Calculated properties

Task: estimate the HSE06 result for trigonal Nb3AlC2N2 (P3m1, No. 156).
Answer: density of states within about 0.2 eV of the Fermi energy 0.358 states/eV per atom

Q: What does r2SCAN give for tetragonal Rb5NaO2Te (P4/mmm, No. 123)?
A: The enthalpy of formation is -1.1 eV atom⁻¹.

Task: estimate the r2SCAN result for tetragonal TaAgGa (P4/nmm, No. 129).
Answer: density of states within about 0.2 eV of the Fermi energy 0.506 states/eV per atom, unscreened plasma energy averaged over polarisation directions 4.370 eV, ħω_p,ab 5.148 eV, Drude plasma energy ħω_p along the c axis 2.069 eV, directionally averaged resistivity–mean free path product 13.72 10⁻¹⁶ Ω m² and ρλ figure of merit for basal-plane transport 10.07 10⁻¹⁶ Ω m²

Q: What does evGW0@r²SCAN give for monoclinic Ge2C3 (C2/m, No. 12) (with the lattice vectors of Si2C3)?
A: The theoretical direct gap Eg,dir is 1.428 eV.

Q: What does PBEsol+SOC give for Fr2MoAgI6 (Fm-3m)?
A: The net spin moment is 0.3 μ_B/atom.

Q: What does PET-OMat-S (machine-learned potential) give for monoclinic Ga3Al2Bi3Sb2 (C2, No. 5)?
A: The transverse wave speed cT in a polycrystalline solid is 2.024 km s⁻¹ and the θD from elastic constants is 210.3 K.

Q: What does HSEsol give for A15 V3Ge?
A: The theoretical energy band gap is 0.0 eV.
Experimentally, it has a band gap of 0 eV (a metal, no gap).

Q: What does HSE06 give for K4IBrCl2F4 (Amm2)?
A: The density ρ is 2.786 g cm⁻³, the average nearest-neighbour interatomic distance is 2.442 Å, the cell length a is 5.411 Å, the unit cell dimension b is 5.415 Å, the c is 20.75 Å and the average distance between Br and its 2 nearest neighbours is 2.238 Å.

Task: estimate the HSE06 result for antiperovskite Mn4N (12 GPa).
Answer: density of states within about 0.2 eV of the Fermi energy 0.542 states/eV per atom, spin polarization near the Fermi level -76.48 % and highest spin magnetic moment among all atomic sites 4.122 μB
Measurements on Mn4N (perovskite type, Pm-3m) at ambient pressure find an ordered moment of 3.85 μB (for Mn, Mn(e) site, antiparallel to Mn(f)).

Q: What does PBEsol give for tetragonal ordered Sc0.625Al0.375N (P4mm, No. 99)?
A: The lowest optical phonon frequency at Γ (imaginary shown as negative) is 135.4 cm⁻¹.

Task: estimate the GLLB-SC result for monoclinic MgZn2Se2Te (Cm, No. 8).
Answer: theoretical energy band gap 2.6 eV

Task: estimate the HSE06 result for triclinic LaTeO3F (P-1, No. 2) (+1% [100] uniaxial strain).
Answer: theoretical direct gap Eg,dir 5.119 eV

Q: What does PBEsol give for tetragonal CSi9 (I-4, No. 82) (remark: without LO-TO splitting)?
A: The highest phonon wavenumber at q = 0 (without LO–TO splitting) is 695 cm⁻¹.

Task: estimate the r2SCAN result for Al3P2As (I-4m2) (+0.5% biaxial strain in the (001) plane).
Answer: strain energy per atom 0.433 meV per atom and average in-plane stress (σxx + σyy)/2 (tensile > 0) 0.657 GPa

Q: What does MACE-MPA-0 (machine-learned potential) give for Sr4BeCdP2As2 (Pm) (remark: without LO-TO splitting)?
A: The highest phonon wavenumber at q = 0 (without LO–TO splitting) is 579 cm⁻¹.

Q: What does HSE06+D3(BJ) give for trigonal HfZr2Se3Te3 (P3m1, No. 156) (3 GPa)?
A: The theoretical energy band gap is 0.0 eV.

Q: What does PBEsol give for monoclinic TlNaTeBr4Cl2 (C2, No. 5) (with the lattice vectors of KNaTeBr4Cl2)?
A: The lowest optical phonon frequency at Γ (imaginary shown as negative) is 12.12 cm⁻¹.

Q: What does PET-OMat-S (machine-learned potential) give for LiScC (F-43m)?
A: The enthalpy of formation is -0.3 eV atom⁻¹.

Task: estimate the PET-OMat-S+D3(BJ) (machine-learned potential) result for monoclinic C2Cl4S2 (P2_1/c, No. 14) (6 GPa).
Answer: V/N 17 Å³ per atom

Q: What does SevenNet-0 (machine-learned potential) give for rhombohedral ordered Mg0.5Hg0.5S (R-3m, No. 166)?
A: The V/N is 25 Å³ per atom.

Task: estimate the PBEsol result for rhombohedral Rh4Bi4Se3S (R3, No. 146) (+1.6% [11-20] uniaxial strain).
Answer: strain energy per atom 2.314 meV per atom and σ_uniaxial (tensile > 0) 2.283 GPa

Task: estimate the r2SCAN result for monoclinic NbNi4Ga (C2/m, No. 12).
Answer: cell length a 8.275 Å, unit cell dimension b 3.448 Å, c 5.413 Å, density ρ 9.035 g cm⁻³, average nearest-neighbour interatomic distance 2.530 Å and ∠(a, c) of the conventional cell 108.9 degrees

Task: estimate the HSE06 result for rhombohedral LiAgPb2Cl6 (R3, No. 146).
Answer: theoretical energy band gap 4.7 eV

Q: What does rVV10 give for trigonal ZrReSeTe3 (P3m1, No. 156)?
A: The V/N is 28 Å³ per atom.